| crystal | space group | expt. | functional | remark | formation enthalpy [eV per atom] |
|---|---|---|---|---|---|
| ordered Ta1.5Nb0.5C | P3m1 | - | DFT (PBEsol) | - | -0.64 |
| TiAgCu2 | I-4m2 | - | PET-OMat-S (machine-learned potential) | - | 0.05 |
| GaInBP3 | P3m1 | - | PBE+D3 | - | -0.07 |
| RhCu | Pmmn | - | WC | doubtful: it includes the strain energy of another functional's geometry | 0.07 |
| Cd2HgSeTe2 | I-4m2 | - | PBE+D3 | - | -0.45 |
| ZnTe | R3m | ZnTe (zincblende (B3), F-43m): formation enthalpy -120 kJ/mol (298 K) | DFT-LDA | - | -0.42 |
| ZrWGe2 | P-6m2 | - | DFT (PBE) | doubtful: it includes the strain energy of another functional's geometry | 0.04 |
| beta-HgS | F-43m | formation enthalpy -54 kJ/mol (β, cubic) | DFT (PBEsol) | - | -0.18 |
| TaRuAl2 | I-4m2 | - | DFT (PBEsol) | - | -0.32 |
| ordered Si0.5Ge0.5 | P-6m2 | - | DFT (PBE) | - | 0.04 |
| AgNi | P-3m1 | - | DFT (PBEsol) | - | 0.22 |
| Cd2ZnGe | F-43m | - | DFT (PBEsol) | - | 0.21 |
| ordered Ta0.4Nb0.6 | R-3m | - | r2SCAN meta-GGA | - | 0.00 |
| CdZn2SeTe2 | I-4m2 | - | rSCAN | doubtful: it includes the strain energy of another functional's geometry | -0.61 |
| TiWRuCu | P4mm | - | DFT (PBE) | doubtful: it includes the strain energy of another functional's geometry | -0.08 |
| BaPb3Se4 | Pm-3m | - | DFT-LDA | - | -0.88 |
| ordered RbI0.75Cl0.25 | Pm-3m | - | DFT (PBEsol) | - | -1.70 |
| AuCuIn | F-43m | - | PET-MAD-S 1.6 (machine-learned potential) | - | 0.01 |
| B2 ScPt | Pm-3m | formation enthalpy -209.6 kJ/mol | DFT (PBE) | - | -1.21 |
| zinc-blende BP | - | formation enthalpy -115.5 kJ/mol (298 K, fluorine combustion calorimetry) | WC | - | -0.45 |
| InPS4 | I-4 | - | AM05 | - | -0.34 |
| InAl2PAs2 | I-4m2 | - | PBEsol+D3(BJ) | - | -0.31 |
| NaTlS2 | R-3m | - | DFT-LDA | - | -0.65 |
| LaNi2Si2 | I4/mmm | - | DFT (PBEsol) | - | -0.82 |
| ScAlAs2 | P3m1 | - | PET-MAD-S 1.6 (machine-learned potential) | - | -0.79 |
| BaPb2P2 | P-3m1 | - | r2SCAN meta-GGA | - | -0.45 |
| GaInP2 | P3m1 | - | DFT (PBEsol) | - | -0.26 |
| Ni2AgGe | Fm-3m | - | PET-OMat-S (machine-learned potential) | - | 0.01 |
| Ti2RuCu | P4mm | - | DFT (PBE) | doubtful: it includes the strain energy of another functional's geometry | -0.19 |
| MgZnSn | F-43m | - | DFT (PBEsol) | - | -0.13 |
| RhCuAl4 | I422 | - | SevenNet-l3i5 (machine-learned potential) | - | -0.52 |
| NaTlO2 | R-3m | - | MACE-MPA-0+D3(BJ) (machine-learned potential) | - | -1.31 |